Calculated properties

VBO4 (space group I-4), temperature: 300 | Boltzmann equation in the hybrid HSE06 | mean relative phonon linewidth at 300 K (HSE06): 17.1 %
MgGa2SiN4 (space group I-42m) | r2SCAN | atomic volume: 10.9 Å^3/atom
NaCuO2 (space group No. 58) | r2SCAN | formation energy from the elements: -1.13 eV per atom
marcasite-type OsP2 (space group No. 58) | r2SCAN | atomic volume: 14.8 Å^3/atom; vs experimental value: volume 14.45 Å³/atom (120 K, diffraction)
CuSc3O5 (space group Pbam) | r2SCAN+U | crystal density: 4.54 g/cm³
BaW6Br3Cl11 (space group No. 159) | r2SCAN | magnetic moment per atom: 0.00 μ_B/atom
CdSiP2 (space group No. 33) | HSEsol | magnetic moment per atom: 0.00 μ_B/atom
hexagonal La2O3 | an optimally tuned hybrid (PBE-based) | tuned fraction of short-range exact exchange: 22.1 % | ⟨r²⟩ − ⟨r⟩² of the Wannier function used for tuning: 1.50 Å²
KAlSi3As2 (space group No. 160), temperature: 300 | Boltzmann equation in PET-MAD, on a structure that the potential relaxed and DFT didn't | direction-averaged lattice thermal conductivity at 300 K from the phonon BTE with a machine-learning interatomic potential: 9.36 W/mK | largest principal value of the lattice thermal conductivity tensor at 300 K (machine learning interatomic potential, phonon BTE): 13.00 W/mK | lattice thermal conductivity along the least conductive direction at 300 K (BTE, machine-learned potential): 2.08 W/mK | lattice thermal conductivity anisotropy ratio κ_max/κ_min at 300 K (BTE, machine-learned potential): 6.26 | direction-averaged LTC in the isotopically pure limit at 300 K (MLP-based phonon BTE): 9.55 W/mK | phonon ⟨Γ/ω⟩ at 300 K (MLIP, BTE): 0.75 %
V5Si2N8 (space group No. 187) | r2SCAN | formation energy from the elements: -1.23 eV per atom
AgThNb2O3N3 (space group No. 146) | HSE06 | magnetic moment per atom: 0.00 μ_B/atom
MgTe (space group F-43m) | r2SCAN | atomic volume: 33.8 Å^3/atom; vs experimental value: MgTe (P63mc): volume 32.42 Å³/atom (diffraction)
In11S16 (space group No. 166) | r2SCAN | crystal density: 4.57 g/cm³ | formation energy with respect to competing phases: -3 meV per atom | density of states at the Fermi level: 0.04 per eV per atom
HfTi2O6 (space group No. 60), temperature: 300, mass of: Ti, mass: 178.5 | Boltzmann equation in r2SCAN, with Ti's mass set to 178.5 | orientation-averaged phonon thermal conductivity at 300 K from the Boltzmann transport equation using r²SCAN and a modified mass for one element: 2.55 W/mK | largest eigenvalue of κ_lat (r2SCAN, phonon BTE, T = 300 K, one element's mass altered): 3.11 W/mK | lattice thermal conductivity along the least conductive direction at 300 K (BTE, r2SCAN, one element's atomic mass modified): 1.89 W/mK | lattice thermal conductivity anisotropy κ_max/κ_min at 300 K with one element's mass changed (BTE, r2SCAN): 1.65 | r2SCAN BTE isotope-pure κ_ph at T = 300 K, averaged over directions, with one element assigned a different mass: 2.58 W/mK | mean phonon Γ/ω at 300 K (r2SCAN BTE, atomic mass of one species altered): 3.00 %
Mg2ZnN2 (space group No. 139) | evGW0 | theoretical band gap: 3.36 eV
ScCo4In (space group F-43m) | revTPSS | crystal density: 8.33 g/cm³ | density of states at the Fermi level: 1.39 per eV per atom
Li2MgNb4O8 (space group P2/m), (001) surface | r2SCAN (remark: may be polar) | surface energy: 1.88 J m⁻²
CdZn3(CN2)4 (space group No. 121) | r2SCAN+rVV10 | crystal density: 3.57 g/cm³ | formation energy with respect to competing phases: 31 meV per atom | cohesive energy E_c: 4.82 eV per atom
Sc4MgHfOs4 (space group No. 83) | r2SCAN | atomic volume: 17.5 Å^3/atom
Ir3Sn2Ge (space group No. 189), spin-orbit: if heavy | Ziman's formula (on r2SCAN's electron-phonon coupling, with PBEsol's spin-orbit correction) | temperature coefficient of the phonon-limited resistivity at 300 K (r2SCAN, with any spin-orbit correction): 0.352 % per K
Zn2MnO3 (space group No. 9), start: HSE06 | G₀W₀@HSE06 | G0W0 quasiparticle band gap with an HSE06 starting point: 2.86 eV | spin-conserving E_g^dir (G0W0/HSE06): 2.87 eV | splitting between majority- and minority-spin conduction band edges in HSE06-based G0W0: 0.00 eV | valence band edge spin splitting (HSE06+G0W0): 0.00 eV
pyrochlore Lu2Ti2O7 | HSE06 | theoretical smallest valence-to-conduction band separation at the same k-point: 4.47 eV | theoretical E_g^SOC: 4.43 eV | crystal density: 7.42 g/cm³ | formation energy with respect to competing phases: 21 meV per atom; vs experimental value: density 7290 kg/m³, or 7.29 g/cm³
antiferrodistortive SrTiO3 | r2SCAN | magnetic moment per atom: 0.00 μ_B/atom
SrZnGaSi5As2 (space group P3m1) | Boltzmann equation in r2SCAN | wave-like tunneling fraction of the lattice thermal conductivity at 300 K from the Boltzmann transport equation with r2SCAN: 2.79 % | mean relative phonon linewidth at 300 K (r2SCAN): 1.2 %
BaGe2Te5 (space group No. 122) | r2SCAN+rVV10 | theoretical band gap: 0.87 eV
HfTaZnGa4Ge (space group P2), (010) surface | r2SCAN (remark: perhaps lowered by a distortion) | surface energy: 1.33 J m⁻²
FeF3 (space group No. 182), start: r²SCAN | G₀W₀@r2SCAN | E_g (G0W0/r2SCAN): 5.38 eV | G0W0/r2SCAN lowest spin-allowed direct bandgap: 5.44 eV | splitting between majority- and minority-spin conduction band minima in r²SCAN-based G0W0: 0.00 eV | VBM spin splitting from G0W0 with an r2SCAN starting point: 0.00 eV
PbPd3O8 (space group No. 6) | r2SCAN | G-modulus: 36 GPa | E-modulus: 92 GPa
SrPd2Zn2 (space group No. 139) | r2SCAN | crystal density: 7.19 g/cm³ | formation energy with respect to competing phases: 50 meV per atom | cohesive energy E_c: 3.15 eV per atom | density of states at the Fermi level: 0.31 per eV per atom
Pb3GeTe3S (space group R3m) | r2SCAN+rVV10 | formation energy from the elements: -0.37 eV per atom
In3SnO6 (space group R3) | r2SCAN+rVV10 | formation energy from the elements: -1.76 eV per atom
LiNiAl2 (space group Fm-3m) | phonons alone in r2SCAN, at 300 K | r2SCAN electron mean free path at 300 K: 21.9 nm